Simulation summary

Compound; Symmetry; System; Theory; Calculated band gap [eV]; experiment
monoclinic VSnSe4; C2/m; -; rev-vdW-DF2; 0.0; -
trigonal Zr3Si5C8; P3m1; keeping the Ti3Si5C8 lattice; HSE06; 0.7; -
orthorhombic MgCd3Se2Te2; Cmm2; -; TASK; 2.3; -
trigonal SiC; P3m1; (11-20) in-plane biaxial strain of -2%; evGW0@r²SCAN; 2.5; unstrained SiC (6H, P63mc): band gap 3.0 eV (UV-Vis-NIR transmission)
monoclinic MgGeO3; P21/m; +3% strain along [010], no Poisson relaxation; HSE06+D3; 4.9; unstrained MgGeO3 (Pbca): optical gap 5.68 eV (polycrystal, 295 K, diffuse reflectance)
BaAuSn3; I4mm; -3% biaxial strain in the (001) plane; HSE06; 0.0; -
Pd5Mn; Cmmm; -; PBEsol; 0.0; -
orthorhombic TaNbMn; Imma; opposite spins on successive (110) layers; PBEsol; 0.0; -
tetragonal Y3Os2Au; P4/mmm; -; r2SCAN; 0.0; -
monoclinic Nb2PdSe4; C2/m; keeping the Nb2PdTe4 lattice; HISS; 0.0; -
orthorhombic CePdIn2; Cmcm; -; PBEsol; 0.0; -
tetragonal Ni12AlBi3; P4/mmm; -; HSE06; 0.0; -